GGA-PBE gives LiSi2N3 (Cmc2_1) a magnetic moment of 0.0 μ_B/atom.
GGA-PBE predicts that GdHgCd (P6_3/mmc) has a ΔEf of -0.4 eV atom⁻¹.
r2SCAN+rVV10 predicts that marcasite-type MnSb2 (Pnnm) has a maximum magnetic moment on an individual atom of 3.49 μ_B, a saturation magnetic polarisation Js of 0.00 T, an absolute DOS spin polarization at EF of 0.0 % and an E(lowest non-FM order) − E(FM) of -18 meV per magnetic atom. Measurements on it find an ordered moment of 2.7 μB (for Mn, 4 K, powder neutron diffraction).
r2SCAN+rVV10 gives RbAg3Te2 (P-1) a volumetric mass density of 6.55 g cm⁻³ and a cohesion energy of 3.01 eV atom⁻¹.
r2SCAN+U gives CdFeIn4O8 (F-43m) a maximum magnetic moment on an individual atom of 3.44 μ_B, a saturation magnetic polarisation Js of 0.00 T and an E(lowest non-FM order) − E(FM) of -2 meV per magnetic atom.
r²SCAN predicts that KScP2O7 (P312) has a r2SCAN electronic dielectric constant of 2.73.
HSE predicts that calcium borohydride (P4_12_12) has a calculated bandgap of 7.7 eV.
GGA-PBE gives PrIrPtB (P3_212) (ISPIN = 1) a volumetric mass density of 13.02 g cm⁻³ and a N(EF) of 0.60 per eV per atom.